| formula | symmetry | system | theory | remark | result | experimental value |
|---|---|---|---|---|---|---|
| AlBNP | #156 | Sn atom occupying an Al lattice site, site fraction 1/9 | PBE+D3(BJ) | doubtful: the moment doesn't fit the electron count, so bands are partly filled on this k-mesh | computed widest band gap in the vicinity of the Fermi level 0.747 eV; computed highest occupied to lowest unoccupied eigenvalue gap 0.000 eV | - |
| Si4Ge3C | P-43m | P substituting for Ge, 1 in 24 | PBE+D3(BJ) | - | electronic density of states near the Fermi level (within about 0.4 eV) 0.092 states/eV per atom | - |
| marcasite-type OsP₂ | #58 | (0 1 0) facet, 8.8 Å thin film | GGA-PBEsol | - | ionization energy 5.23 eV | - |
| ScAl3N4 | Pm-3m | - | r²SCAN+rVV10 | - | mean atomic volume 9.2 Å3/atom | - |
| RuCuAl | Fmmm | - | GGA-PBE | - | electronic density of states near the Fermi level (within about 0.4 eV) 0.555 states/eV per atom | - |
| GaInO₃ | #155 | - | DFT-LDA | - | mean atomic volume 10.9 Å3/atom | GaInO3 (P63/mmc): volume = 11.42 Å³/atom (diffraction) |
| GaLi₃SrTe₄ | #215 | - | GGA-PBEsol | - | length of lattice vector a 6.520 Å | - |
| Al₅Ga₃P₇Sb | #8 | - | GGA-PBE | - | harmonic average of the effective mass of holes over crystal directions 0.289 m0; alloy formation enthalpy from the Cm parent compounds Ga₈P₇Sb and Al₈P₇Sb 5.497 meV/atom | - |
| GeS₃Zn | #161 | - | PET-MAD-S 1.6+D3(BJ) (machine-learned potential) | - | mean atomic volume 18.0 Å3/atom | - |
| Cd₂SSe | #31 | - | Stillinger-Weber (force field) | - | mean atomic volume 26.2 Å3/atom | - |
| AlIn₂Sb₃ | #156 | (112̄0) facet, 9.1 Å thin film | GGA-PBEsol | - | electron affinity 3.96 eV | - |
| diamond cubic Si | Fd-3m | (111) surface, 12.6 Å film, hydrogen-capped | GGA-PBE | - | ionization energy 4.78 eV | - |